| Compound | Space group | System | experiment | Functional | Remark | Result |
|---|---|---|---|---|---|---|
| Ag2 Sc2 Se3 Te1 | Fmm2 | with the lattice vectors of Ag₂In₂TeSe₃ | - | DFT (PBE) | - | theoretical band gap 1.3 eV |
| Mg4 Se1 Sn1 Te4 | R3m | - | - | PET-OMAD-S (machine-learned potential) | without LO-TO splitting | top optical phonon 263 cm⁻¹ |
| cubic ZnS | - | - | band gap 3.66 eV (β) | r2SCAN meta-GGA | - | theoretical smallest direct gap 2.719 eV |
| FeB-type HfSi | - | ε_[100] = +1%, uniaxial | HfSi (Pnma): a = 6.889, b = 3.772, c = 5.223 Å (diffraction, on the paper's own axes); unstrained HfSi (FeB type, Pnma): density 10.27 g/cm³ | r2SCAN meta-GGA | - | lattice constant a 6.930 Å; lattice constant b 3.755 Å; lattice constant c 5.213 Å; density 10.12 g/cm³; mean distance to the nearest neighbour 2.572 Å; shortest distance from Hf to its first shell of neighbours 2.697 Å |
| NbMo3S7Se | P3m1 | -1% biaxial strain in the (0001) plane | - | rev-vdW-DF2 | - | density of states within about 0.4 eV of the Fermi level 0.189 states/eV per atom |
| Fe-Mn-Zn compound FeMn₃Zn₄ | P4/mmm | (001) plane strained biaxially by +3% | - | DFT (PBEsol) | - | volume 13 Å³ per atom |
| HfSi2 | P6/mmm | - | HfSi2 (Cmcm): volume 16.23 Å³/atom (diffraction) | DFT-LDA | - | volume 16 Å³ per atom |
| cesium copper manganese fluoride (Cs₂CuMnF₆) | R3m | - | - | PBE+U | - | energy of formation -2.7 eV per atom |
| hafnium zirconium titanium oxide (HfZrTi₂O₈) | Pm | ε_[010] = -0.75%, uniaxial | - | PET-OMat-S (machine-learned potential) | - | volume 19 Å³ per atom |
| S1 Se3 W2 | - | 2D form | - | r2SCAN meta-GGA | without LO-TO splitting | top optical phonon 394 cm⁻¹ |
| Al2Ru | I4/mcm | at 9 GPa | - | rev-vdW-DF2 | - | density of states within about 0.2 eV of the Fermi level 0.374 states/eV per atom |
| Nb-Ta-Al compound NbTaAl₆ | C2/m | - | - | WC | - | theoretical band gap 0.0 eV |
| indium gallium sulfide (InGaS₂) | P6̄m2 | uniaxial [0001] strain of +3%, laterally clamped | - | PBE+D3(BJ) | - | lowest optical phonon at the zone centre (negative if imaginary) 23.98 cm⁻¹ |
| 2H-WSe₂ | - | (0001) plane strained biaxially by -1% | unstrained WSe2 (P63/mmc): refractive index 4.5 (at 589 nm, only one index listed) | DFT-LDA | - | lowest optical phonon at the zone centre (negative if imaginary) 25.08 cm⁻¹; mean electronic relative permittivity 12.87; long-wavelength refractive index (mean over directions) 3.588 |
| NbNiAl2 | I-4m2 | +4.5% shear strain between [110] and [001] | - | DFT (PBEsol) | - | mean distance to the nearest neighbour 2.658 Å; shortest distance from Ni to its first shell of neighbours 2.660 Å; longest distance from Ni to its first shell of neighbours 2.824 Å |
| mercury zinc oxide (HgZn₅O₆) | P3m1 | - | - | DFT (PBE) | - | volume 13 Å³ per atom |
| wurtzite ZnO | P6₃mc | - | volume 11.90 Å³/atom (293 K, diffraction) | CHGNet 0.3.0 (machine-learned potential) | - | volume 12 Å³ per atom |
| Ta5Co4P4 | I4/m | - | - | DFT (PBE) | - | energy of formation -0.8 eV per atom |
| Ge1 Si7 Ti8 | P2/m | ε_[100] = -1.2%, uniaxial | - | DFT (PBE) | - | volume 15 Å³ per atom |
| indium aluminum nitride (InAlN₂) | P3m1 | ε_[0001] = -1%, uniaxial | - | DFT (PBEsol) | - | mean transverse strain 0.268 % |
| ruthenium nickel silicide (RuNi₂Si₆) | P3̄m1 | - | - | SevenNet-0 (machine-learned potential) | without LO-TO splitting | top optical phonon 360 cm⁻¹ |
| CdI2-type PtSe₂ | - | - | a = 3.732, c = 5.072 Å (CdI2 type), density 9.53 g/cm³ | PBE+D3(BJ) | - | lattice constant a 3.772 Å; lattice constant c 4.819 Å; density 9.872 g/cm³; mean distance to the nearest neighbour 2.526 Å; shortest distance from Se to its first shell of neighbours 2.526 Å; longest distance from Se to its first shell of neighbours 2.526 Å |
| manganese tantalum carbide (MnTaC₂) | Amm2 | with the lattice vectors of MnVC₂ | - | DFT (PBE) | - | density of states within about 0.2 eV of the Fermi level 0.500 states/eV per atom; mean Fermi velocity 3.789 10⁵ m/s; spin polarisation near the Fermi level -22.58 %; largest spin moment on one atom 0.503 μB |
| barium lead tin oxide (Ba₂PbSnO₆) | Fm3̄m | - | - | DFT (PBE) | doubtful | longitudinal speed of sound in a polycrystal 5.335 km/s; transverse speed of sound in a polycrystal 3.137 km/s; elastic Debye temperature 414.3 K |